First-principles data

Mn2Ti3AlS8 [R-3m] was studied in DFT-r2SCAN, where its formation energy equals -1.41 eV/atom.
chalcopyrite CuAlS2 [I-42d] was studied in DFT-HSE06, where its calculated smallest direct gap equals 3.185 eV and its median energy of the optical transitions equals 7.863 eV. In the lab, CuAlS2 (I-42d) shows a band gap of 3.5 eV (chalcopyrite, direct).
Within DFT (LDA), potassium hexafluorogermanate (K$_2$GeF$_6$) [#164] (-1.2% biaxial strain in the (0001) plane) is found to have a calculated smallest direct gap of 5.943 eV.
Within PET-OMat-S (machine-learned potential), NbAg7 [Fm-3m] is found to have a shear modulus (Hill average) of 24.16 GPa, a Young's modulus (Hill average) of 66.79 GPa, an elastic constant C11 of 111.8 GPa, an elastic constant C12 of 86.15 GPa, an elastic constant C44 of 36.90 GPa and a Poisson's ratio (Hill average) of 0.382.
TaNb2VO10 [Cm] (at 6 GPa) was studied in DFT-r2SCAN, where its volume equals 12.4 Å³/atom.
Au$_3$Bi$_3$Te$_5$Se [#8] was studied in DFT-HSE06 (remark: doubtful: the cells may differ in a second way, such as a distortion that only some of them made, so their differences needn't come from the stated change), where its calculated band gap equals 0.54 eV.
Within PET-MAD-S 1.6 (machine-learned potential), ordered Cs$_{0.5}$Rb$_{0.5}$H [#123] (+2.4% biaxial strain in the (110) plane) is found to have a volume of 26.7 Å³/atom.
ordered Sn$_{0.5}$Si$_{1.5}$O$_3$ [#148] was studied in MACE-MPA-0 (machine-learned potential) (remark: doubtful: it includes the strain energy of another functional's geometry), where its formation energy equals -1.73 eV/atom.
Li$_2$BeSnSe$_4$ [#82] (at 1.5 GPa) was studied in DD-r2SCANH, where its calculated band gap equals 3.32 eV.
Hf$_3$PtSe$_8$ [#164] was studied in DFT (LDA), where its calculated band gap equals 0.21 eV.
ordered Ta$_{0.5}$Nb$_{0.5}$Sn$_2$ [#97] was studied in DFT-PBEsol, where its bulk modulus equals 110 GPa.
Within PET-OMat-S (machine-learned potential), Cs4Au2SbP [Amm2] is found to have a formation energy of -0.51 eV/atom.
Within HSE06+BSE, Si2H4O2SSe [Pc] is found to have a binding energy of the lowest direct exciton of 1.779 eV, an energy of the lowest bright exciton of 3.492 eV and a refractive index at 589 nm with excitons of 2.076.
Within DFT-PBEsol, Ge5SSe3Te [R3m] is found to have a lattice constant a of 3.942 Å, a lattice constant c of 49.48 Å, a density of 5.684 g/cm³, a mean distance to the nearest neighbour of 2.677 Å, a shortest distance from S to its first shell of neighbours of 2.588 Å and a longest distance from S to its first shell of neighbours of 2.886 Å.
Within DFT-PBEsol, brownmillerite-type Sr$_2$In$_2$O$_5$ (-1.6% biaxial strain in the (100) plane) (remark: doubtful) is found to have a hole mass (harmonic mean over directions) of 0.717 m_e.
Within PET-OMat-S (machine-learned potential), Ta4Te5S3 [Cm] (remark: doubtful: it includes the strain energy of another functional's geometry) is found to have a formation energy of -0.60 eV/atom.
Within DFT-PBEsol, SrCuO2 [Cmcm] (+2% uniaxial strain along [010], other dimensions held) (remark: doubtful) is found to have an energy relative to the unstrained cell of 3.146 meV/atom and a uniaxial stress, positive in tension of 3.860 GPa.
Within DFT-r2SCAN, RuCoCuAl [#99] (+4.5% shear strain between [001] and [110]) is found to have a density of states within about 0.2 eV of the Fermi level of 0.730 states/eV per atom, a mean Fermi velocity of 3.210 10⁵ m/s, a spin polarisation near the Fermi level of -63.65 %, a largest spin moment on one atom of 1.395 μB, an energy relative to the unstrained cell of 11.35 meV/atom and a shear stress of 6.594 GPa.
Within PBEsol+DMFT, HfTiMoPd [#99] is found to have a largest lasting moment of a d shell in the paramagnet of 0.085 μB, a largest instantaneous moment of a d shell of 1.733 μB and a mass enhancement of the quasiparticles of 1.109.
Within r2SCAN+D3(BJ), ZrPtS4 [P2/m] is found to have a hole mass (harmonic mean over directions) of 0.638 m_e.
PbSnSeTe [#186] was studied in rev-vdW-DF2, where its volume equals 38.0 Å³/atom.
Within DFT-HSE06, double perovskite LiLa$_2$RuO$_6$ is found to have an onset of strong absorption (10 per μm) of 3.544 eV, a reflectance at 589 nm of 16.78 %, a refractive index at 589 nm of 2.388, an extinction coefficient at 589 nm of 0.000, a refractive index at 193 nm of 2.868 and an extinction coefficient at 193 nm of 0.559.
Cs$_2$PbCl$_5$Br [#107] was studied in DD-RSH-CAM, where its calculated band gap equals 3.49 eV.
CoCrRhSe$_4$ [#8] was studied in PET-OMat-S (machine-learned potential), where its formation energy equals -0.37 eV/atom.
Y2Mn3NiSi4 [P-4m2] was studied in SevenNet-l3i5 (machine-learned potential), where its formation energy equals -0.70 eV/atom.
ordered Hg$_{0.375}$Zn$_{0.625}$S$_{0.75}$Se$_{0.25}$ [#156] (+0.8% biaxial strain in the (0001) plane) was studied in Stillinger-Weber (force field), where its volume equals 22.5 Å³/atom.
Within DD-RSH-CAM+SOC, Lu3NbO7 [Cmcm] (on the lattice of La3NbO7) is found to have a calculated band gap of 5.30 eV. In experiments on unstrained Lu3NbO7 (alloy, Fm-3m), the band gap is 3.8 eV (absorption edge in optical transmission).
Within EAM (force field), WPt$_4$Ag$_3$ [#139] (remark: without LO-TO splitting) is found to have a highest zone-center phonon frequency of 198 cm-1.
Within DFT-HSE06, PtGa [#221] is found to have a calculated band gap of 0.00 eV. Measurements on PtGa (B20, P213) find a band gap of 0 eV (a metal, no gap).
Within DFT-HSE06, In$_2$Al$_5$P$_5$Sb$_2$ [#160] (-1.5% uniaxial strain along [11-20]) is found to have a mean transverse strain of 0.370 %.
cubic Laves phase TaCo$_2$ was studied in MACE-MPA-0 (machine-learned potential), where its bulk modulus equals 241 GPa.
Within r2SCAN+D3(BJ), C$_7$H$_6$N$_2$O$_8$ [#5] is found to have a calculated smallest direct gap of 2.693 eV.